At the r2SCAN level, Ga3Al2P3Sb2 [Imm2] shows a V/N of 23 Å³/atom.
According to SevenNet-0 (machine-learned potential), NaYIn2Cl6 [R3] has a V/N of 30 Å³/atom.
At the r2SCAN level, CaCN2 (calcium cyanamide) [P6_3/mmc] shows a V/N of 15 Å³/atom. Experiment gives CaCN2 (R-3m) a volume of 14.54 Å³/atom (diffraction).
At the r2SCAN+D3(BJ) level, As2Se3 (arsenic triselenide) [C2/m] (+3% uniaxial strain along [100]) shows a V/N of 25 Å³/atom. As measured, unstrained As2Se3 (C2/m) has a volume of 23.13 Å³/atom (diffraction).
According to MACE-MPA-0 (machine-learned potential), MgAl4 [I4/m] has a V/N of 17 Å³/atom.
At the r2SCAN level, MgCd2HgS4 [I-42m] (+0.5% biaxial strain in the (001) plane) shows a V/N of 25 Å³/atom.
According to PBEsol, PtPd2Al [Fmmm] has a V/N of 14 Å³/atom.
At the PBEsol level, TiSiC2 [P-4m2] shows a V/N of 12 Å³/atom.
At the r2SCAN level, NiCrF6 [R-3] shows a V/N of 11 Å³/atom.
According to HSE06, SrNiRuGe2 [I-4m2] (+1.5% biaxial strain in the (001) plane) has a V/N of 19 Å³/atom.
According to r2SCAN, CaZnSn [F-43m] has a V/N of 25 Å³/atom. Measurements on CaZnSn (P63mc) find a volume of 23.86 Å³/atom (diffraction).
At the PET-OMat-S (machine-learned potential) level, SrCaPd2Au8 [Imm2] shows a V/N of 21 Å³/atom.
At the HSE06 level, Nb2VMo [C2] shows a V/N of 16 Å³/atom.
According to HSE06, BaTeSe2 [P4mm] has a V/N of 32 Å³/atom.
According to r2SCAN+SOC, Sc2GeC [R3m] has a V/N of 17 Å³/atom.
According to SevenNet-l3i5 (machine-learned potential), BaPtF6 (barium hexafluoroplatinate) [R-3m] has a V/N of 16 Å³/atom.